Q: What does r2SCAN + spin-orbit coupling give for conduction electrons in triclinic Sr(AsF₆)F [P1̄]?
A: The highest power factor over relaxation time (300 K) is 4.0 ×10¹⁰ W/(m K² s), the highest power factor over relaxation time (600 K) is 10 ×10¹⁰ W/(m K² s) and the highest power factor over relaxation time (900 K) is 16 ×10¹⁰ W/(m K² s).

Q: What does r2SCAN + spin-orbit coupling give for conduction electrons in triclinic BaAg₂SnSe₃S [P1] (remark: The undoped crystal's own electrons and holes change the coefficient by 10 μV/K or more up to 10¹⁸ per cm³ at 600 K and up to 10¹⁹ at 900 K, and the second set's often at heavier doping and lower temperature too. Those values hang on the gap, and on giving electrons and holes the same relaxation time. r2SCAN usually makes a gap too narrow. HSE06 gives these bands a gap of 0.98 eV)?
A: The Seebeck coefficient at 900 K (doping 1e+18 per cm³) is -159 μV/K, the Seebeck coefficient at 900 K (doping 1e+19 per cm³) is -307 μV/K, the Seebeck coefficient at 900 K (doping 1e+20 per cm³) is -165 μV/K and the Seebeck coefficient at 900 K (doping 1e+21 per cm³) is -81 μV/K.

Q: What does r²SCAN give for rhombohedral AuGaS₂ [R3̄m]?
A: The mean phonon frequency (Au) is 72 cm-1, the mean phonon frequency (Ga) is 152 cm-1 and the mean phonon frequency (S) is 291 cm-1.

Q: What does r2SCAN+rVV10 give for hexagonal Ca₃Sn₂S₇ [P6₃] (at a temperature of 300 K)?
A: The cubic forces at classical thermal displacements percent of harmonic is 19, the four phonon percent of heat carrying phonons scattering is 6 and the tunnelling percent of conductivity is 10.

Task: estimate the r2SCAN+U and HSE06 result for trigonal MgCoTeO₆ [P3̄1c].
Answer: static permittivity 11

Task: estimate the r²SCAN result for cotunnite-type ThS₂.
Answer: volume 23 Å³/atom
Experiment gives it a volume of 22.25 Å³/atom (diffraction).

Q: What does r²SCAN give for rhombohedral MgGeF₆ [R3̄] (at a temperature of 600 K)?
A: The frequency below which heat is carried (50%) is 74 cm-1 and the frequency below which heat is carried (90%) is 307 cm-1.

Q: What does r²SCAN give for LiNbO3-type ZnTiO₃ [R3c] (remark: signs depend on the cell's orientation)?
A: The ions' part of the Pockels coefficient (r33) is 20.4 pm/V, the ions' part of the Pockels coefficient (r51) is 6.10 pm/V, the ions' part of the Pockels coefficient (r13) is 5.60 pm/V and the ions' part of the Pockels coefficient (r22) is 0.27 pm/V.